1. KTlSc₂S₄ (potassium thallium scandium sulfide) (P-6m2, no. 187): DFT-r2SCAN potassium electric field gradient (Vzz) -3.04 ×10²¹ V/m², EFG asymmetry parameter η at the K site 0.00, size of the K NMR quadrupolar coupling CQ 4.44 MHz, maximum potassium nuclear quadrupole resonance (NQR) frequency 2.22 MHz, thallium electric field gradient (Vzz) -9.79 ×10²¹ V/m², EFG asymmetry parameter η at the Tl site 0.00
2. CsK₂CdBr₅ (cesium potassium cadmium bromide) (I4/mcm, no. 140): r²SCAN+rVV10 cesium electric field gradient (Vzz) -3.67 ×10²¹ V/m², EFG asymmetry parameter η at the Cs site 0.00, size of the Cs NMR quadrupolar coupling CQ 0.304 MHz, maximum cesium nuclear quadrupole resonance (NQR) frequency 0.065 MHz, potassium electric field gradient (Vzz) -1.41 ×10²¹ V/m², EFG asymmetry parameter η at the K site 0.02
3. Ca-Au-Al compound CaAuAl₆ (P4/mmm, no. 123): DFT-r2SCAN calcium electric field gradient (Vzz) 1.17 ×10²¹ V/m², EFG asymmetry parameter η at the Ca site 0.00, size of the Ca NMR quadrupolar coupling CQ 1.16 MHz, maximum calcium nuclear quadrupole resonance (NQR) frequency 0.248 MHz
4. AgTeSe₄ (P2/c, no. 13): r²SCAN+rVV10 silver electric field gradient (Vzz) -5.40 ×10²¹ V/m², EFG asymmetry parameter η at the Ag site 0.47, tellurium electric field gradient (Vzz) -72.0 ×10²¹ V/m², EFG asymmetry parameter η at the Te site 0.08
5. Tl₂ReF₆ (thallium rhenium fluoride) (P-3m1, no. 164): DFT-r2SCAN thallium electric field gradient (Vzz) -0.039 ×10²¹ V/m², EFG asymmetry parameter η at the Tl site 0.22, rhenium electric field gradient (Vzz) 6.03 ×10²¹ V/m², EFG asymmetry parameter η at the Re site 0.00, size of the Re NMR quadrupolar coupling CQ 283 MHz, maximum rhenium nuclear quadrupole resonance (NQR) frequency 84.9 MHz
6. Ag-In-Sn compound AgIn₂Sn (P4/mmm, no. 123): DFT-r2SCAN tin electric field gradient (Vzz) 4.75 ×10²¹ V/m², EFG asymmetry parameter η at the Sn site 0.00
7. SrPdCuGa2 (I-4m2): DFT-r2SCAN gallium electric field gradient (Vzz) 2.83 ×10²¹ V/m², EFG asymmetry parameter η at the Ga site 0.07, size of the Ga NMR quadrupolar coupling CQ 11.7 MHz, maximum gallium nuclear quadrupole resonance (NQR) frequency 5.85 MHz
8. beta-K₂Te₂: r²SCAN+rVV10 tellurium electric field gradient (Vzz) 84.5 ×10²¹ V/m², EFG asymmetry parameter η at the Te site 0.00
9. Li2WO3(TeO3) (P21/c): DFT-r2SCAN tungsten electric field gradient (Vzz) 22.0 ×10²¹ V/m², EFG asymmetry parameter η at the W site 0.68, tellurium electric field gradient (Vzz) -49.1 ×10²¹ V/m², EFG asymmetry parameter η at the Te site 0.31
10. Ac2MnSbS6 (P21/c): DFT-r2SCAN antimony electric field gradient (Vzz) 5.87 ×10²¹ V/m², EFG asymmetry parameter η at the Sb site 0.42, size of the Sb NMR quadrupolar coupling CQ 77.1 MHz, maximum antimony nuclear quadrupole resonance (NQR) frequency 22.4 MHz
11. Rh-Pd-Ag compound RhPd₆Ag (P4/mmm, no. 123): DFT-r2SCAN rhodium electric field gradient (Vzz) -1.18 ×10²¹ V/m², EFG asymmetry parameter η at the Rh site 0.00, silver electric field gradient (Vzz) 1.35 ×10²¹ V/m², EFG asymmetry parameter η at the Ag site 0.00
12. La-Y-Mg compound LaYMg₂ (P4/mmm, no. 123): DFT-r2SCAN magnesium electric field gradient (Vzz) 0.61 ×10²¹ V/m², EFG asymmetry parameter η at the Mg site 0.75, size of the Mg NMR quadrupolar coupling CQ 2.94 MHz, maximum magnesium nuclear quadrupole resonance (NQR) frequency 0.811 MHz
13. PdIn8Sn2 (C2/m): DFT-r2SCAN palladium electric field gradient (Vzz) -1.54 ×10²¹ V/m², EFG asymmetry parameter η at the Pd site 0.22, size of the Pd NMR quadrupolar coupling CQ 24.5 MHz, maximum palladium nuclear quadrupole resonance (NQR) frequency 7.29 MHz, tin electric field gradient (Vzz) -4.42 ×10²¹ V/m², EFG asymmetry parameter η at the Sn site 1
14. Ca-Mg-Pd compound Ca₃MgPd₈ (R3m, no. 160): DFT-r2SCAN magnesium electric field gradient (Vzz) -0.13 ×10²¹ V/m², EFG asymmetry parameter η at the Mg site 0.00, size of the Mg NMR quadrupolar coupling CQ 0.616 MHz, maximum magnesium nuclear quadrupole resonance (NQR) frequency 0.185 MHz
15. K₂AgP (potassium silver phosphide) (Cmcm, no. 63): r²SCAN+rVV10 potassium electric field gradient (Vzz) -1.28 ×10²¹ V/m², EFG asymmetry parameter η at the K site 0.10, size of the K NMR quadrupolar coupling CQ 1.86 MHz, maximum potassium nuclear quadrupole resonance (NQR) frequency 0.931 MHz, silver electric field gradient (Vzz) -22.8 ×10²¹ V/m², EFG asymmetry parameter η at the Ag site 0.19
16. Zr-Fe-Ga compound Zr₃Fe₈Ga (R3m, no. 160): DFT-r2SCAN gallium electric field gradient (Vzz) -0.28 ×10²¹ V/m², EFG asymmetry parameter η at the Ga site 0.00, size of the Ga NMR quadrupolar coupling CQ 1.17 MHz, maximum gallium nuclear quadrupole resonance (NQR) frequency 0.585 MHz
17. Ca₆P₂N (P2₁/c, no. 14): r²SCAN+rVV10 phosphorus electric field gradient (Vzz) -2.56 ×10²¹ V/m², EFG asymmetry parameter η at the P site 0.76, nitrogen electric field gradient (Vzz) -1.53 ×10²¹ V/m², EFG asymmetry parameter η at the N site 0.67, size of the N NMR quadrupolar coupling CQ 0.757 MHz, maximum nitrogen nuclear quadrupole resonance (NQR) frequency 0.695 MHz
18. Mg-Ag-Au compound Mg₈AgAu₂ (Immm, no. 71): DFT-r2SCAN silver electric field gradient (Vzz) 5.57 ×10²¹ V/m², EFG asymmetry parameter η at the Ag site 0.92
19. CuPd₅Se₈ (copper palladium selenide) (F-43m, no. 216): DFT-r2SCAN copper electric field gradient (Vzz) 0.00 ×10²¹ V/m²
20. ordered Cs₀.₅Rb₀.₅Se (P-62m, no. 189): r²SCAN+rVV10 cesium electric field gradient (Vzz) -0.35 ×10²¹ V/m², EFG asymmetry parameter η at the Cs site 0.72, size of the Cs NMR quadrupolar coupling CQ 0.029 MHz, maximum cesium nuclear quadrupole resonance (NQR) frequency 0.006 MHz, rubidium electric field gradient (Vzz) 0.85 ×10²¹ V/m², EFG asymmetry parameter η at the Rb site 0.56
21. LaRuSn2 (P21/m): DFT-r2SCAN lanthanum electric field gradient (Vzz) 6.32 ×10²¹ V/m², EFG asymmetry parameter η at the La site 0.68, size of the La NMR quadrupolar coupling CQ 31.5 MHz, maximum lanthanum nuclear quadrupole resonance (NQR) frequency 6.42 MHz, ruthenium electric field gradient (Vzz) -5.59 ×10²¹ V/m², EFG asymmetry parameter η at the Ru site 0.45
22. Ca-La-Pd compound CaLa₂Pd₂ (P4/mbm, no. 127): DFT-r2SCAN calcium electric field gradient (Vzz) 1.00 ×10²¹ V/m², EFG asymmetry parameter η at the Ca site 0.00, size of the Ca NMR quadrupolar coupling CQ 0.984 MHz, maximum calcium nuclear quadrupole resonance (NQR) frequency 0.211 MHz, lanthanum electric field gradient (Vzz) 6.31 ×10²¹ V/m², EFG asymmetry parameter η at the La site 0.61
23. Ti-Nb-Fe compound TiNb₃Fe₈ (R3m, no. 160): DFT-r2SCAN titanium electric field gradient (Vzz) 0.03 ×10²¹ V/m²
24. Ca₂Fe(BO₃)₂ (C2/m, no. 12): r²SCAN+U boron electric field gradient (Vzz) 2.68 ×10²¹ V/m², EFG asymmetry parameter η at the B site 0.13, size of the B NMR quadrupolar coupling CQ 2.63 MHz, maximum boron nuclear quadrupole resonance (NQR) frequency 1.32 MHz
25. ScInTe₃ (scandium indium telluride) (Cmc2₁, no. 36): r²SCAN+rVV10 scandium electric field gradient (Vzz) -0.72 ×10²¹ V/m², EFG asymmetry parameter η at the Sc site 0.89, size of the Sc NMR quadrupolar coupling CQ 3.81 MHz, maximum scandium nuclear quadrupole resonance (NQR) frequency 0.748 MHz, indium electric field gradient (Vzz) -4.37 ×10²¹ V/m², EFG asymmetry parameter η at the In site 0.70
26. Ba-Ni-Cu compound Ba₈NiCu₂ (C2/m, no. 12): r²SCAN+rVV10 nickel electric field gradient (Vzz) -1.98 ×10²¹ V/m², EFG asymmetry parameter η at the Ni site 0.68, size of the Ni NMR quadrupolar coupling CQ 7.75 MHz, maximum nickel nuclear quadrupole resonance (NQR) frequency 4.17 MHz, copper electric field gradient (Vzz) 3.14 ×10²¹ V/m², EFG asymmetry parameter η at the Cu site 0.51
27. La₃Ni₇B₂ (lanthanum nickel boride) (R-3m, no. 166): DFT-r2SCAN boron electric field gradient (Vzz) -0.16 ×10²¹ V/m², EFG asymmetry parameter η at the B site 0.00, size of the B NMR quadrupolar coupling CQ 0.154 MHz, maximum boron nuclear quadrupole resonance (NQR) frequency 0.077 MHz
28. Hf₃Zr₃CuSb₂ (hafnium zirconium copper antimonide) (P-62m, no. 189): DFT-r2SCAN hafnium electric field gradient (Vzz) -15.0 ×10²¹ V/m², EFG asymmetry parameter η at the Hf site 0.93, size of the Hf NMR quadrupolar coupling CQ 1221 MHz, maximum hafnium nuclear quadrupole resonance (NQR) frequency 238 MHz, zirconium electric field gradient (Vzz) 3.21 ×10²¹ V/m², EFG asymmetry parameter η at the Zr site 0.36
29. CaTiO3 (Imma): DFT-r2SCAN calcium electric field gradient (Vzz) -2.35 ×10²¹ V/m², EFG asymmetry parameter η at the Ca site 0.44, size of the Ca NMR quadrupolar coupling CQ 2.31 MHz, maximum calcium nuclear quadrupole resonance (NQR) frequency 0.486 MHz, titanium electric field gradient (Vzz) -0.64 ×10²¹ V/m², EFG asymmetry parameter η at the Ti site 0.81; vs lab value: CaTiO3 (Pnma): field gradient asymmetry 0.75 (for Ca, by solid-state nuclear magnetic resonance, on a powder), quadrupole coupling 2.09 MHz (for Ca, for ⁴³Ca, by solid-state nuclear magnetic resonance, on a powder)
30. KCeCu₂F₈ (potassium cerium copper fluoride) (I422, no. 97): r²SCAN+U potassium electric field gradient (Vzz) 1.56 ×10²¹ V/m², EFG asymmetry parameter η at the K site 0.03, size of the K NMR quadrupolar coupling CQ 2.28 MHz, maximum potassium nuclear quadrupole resonance (NQR) frequency 1.14 MHz, copper electric field gradient (Vzz) -12.0 ×10²¹ V/m², EFG asymmetry parameter η at the Cu site 0.04
31. LuInO3 (Pnma): DFT-r2SCAN lutetium electric field gradient (Vzz) -26.4 ×10²¹ V/m², EFG asymmetry parameter η at the Lu site 0.90, size of the Lu NMR quadrupolar coupling CQ 2226 MHz, maximum lutetium nuclear quadrupole resonance (NQR) frequency 436 MHz, indium electric field gradient (Vzz) 8.00 ×10²¹ V/m², EFG asymmetry parameter η at the In site 0.51
32. Y-Au-Zn-Ga compound Y₂Au₃Zn₄Ga (P-4m2, no. 115): DFT-r2SCAN yttrium electric field gradient (Vzz) 5.27 ×10²¹ V/m², EFG asymmetry parameter η at the Y site 0.07, gallium electric field gradient (Vzz) -4.13 ×10²¹ V/m², EFG asymmetry parameter η at the Ga site 0.00, size of the Ga NMR quadrupolar coupling CQ 17.1 MHz, maximum gallium nuclear quadrupole resonance (NQR) frequency 8.55 MHz